First-principles data

Compound	Space group	System	measured	Theory	Remark	Highest optical phonon frequency at Γ [cm^-1]
Pb3ZnTe4	R-3m	-	-	PET-MAD-S 1.6 (machine-learned potential)	without LO-TO splitting	123
BiAlSb2	P-4m2	-	-	r2SCAN+rVV10	without LO-TO splitting	287
Ba3ZrHf2O9	P4/mmm	-	-	PBEsol	without LO-TO splitting	728
hexagonal HfB2	-	under an applied pressure of 16 GPa	-	PBE	without LO-TO splitting	868
S1 Se1 Sn1	-	nanosheet, +2.4% in-plane biaxial strain	-	MACE-MPA-0 (machine-learned potential)	without LO-TO splitting	277
rhombohedral InSe	-	biaxial ε∥ = +1%, (0001) plane	unstrained InSe (gamma (layered), R3m): highest zone-centre phonon = 227 cm⁻¹ (Raman)	LDA	without LO-TO splitting	226
hcp Ru	P63/mmc	-	-	BLYP	without LO-TO splitting	235
Al6 Cu3 Pt1	Pm	-	-	PET-MAD-S 1.6 (machine-learned potential)	without LO-TO splitting	393
Nb1 Sb1 Sr2 Te6	P-3m1	-	-	PET-OMat-S (machine-learned potential)	without LO-TO splitting	170
Bi1 Cu1 F1 N1	P3m1	-	-	PET-MAD-S 1.6 (machine-learned potential)	without LO-TO splitting	626
Mo1 S2	-	nanosheet	-	PBEsol	without LO-TO splitting	472
gamma-CuBr	F-43m	uniaxial strain ∥ [111]: +2%, transverse dimensions constant	unstrained CuBr (F-43m): highest zone-centre phonon = 135 cm⁻¹ (77 K, inelastic neutron scattering)	PBE+D3(BJ)	without LO-TO splitting	146
Ag1 Co1 Zn2	P4/mmm	biaxial ε∥ = +1%, (001) plane	-	PBE	without LO-TO splitting	224
Ge1 Pb1	F-43m	-	-	r2SCAN	without LO-TO splitting	186
Al4 As2 P1 Sb1	Pm	under uniaxial strain of +1.5% in the [001] direction	-	PBEsol	without LO-TO splitting	396
C1 N4 Nb4 Ta1	P3m1	-	-	PET-OMAD-S (machine-learned potential)	without LO-TO splitting	663
Al1 In1 N3 Y1	P21	-	-	SevenNet-l3i5 (machine-learned potential)	without LO-TO splitting	686
calcite-type AlBO3	R-3c	-	-	PBEsol	without LO-TO splitting	1250
marcasite FeTe2	-	under uniaxial strain of -3% in the [010] direction	-	PBE	without LO-TO splitting	281
Mo1 Ru1 Si1	F-43m	-	-	optB88-vdW	without LO-TO splitting	307
GeSi5	I-4m2	-	-	PET-MAD-S 1.6 (machine-learned potential)	without LO-TO splitting	498
zincblende GaAs	F-43m	-	highest zone-centre phonon = 267.5 cm⁻¹ (zone-centre TO phonon)	r2SCAN	without LO-TO splitting	265
Ga1 Te1	-	nanosheet	-	LDA	without LO-TO splitting	293
Mg1 Se2 Zn1	P4/mmm	-	-	PBE	without LO-TO splitting	215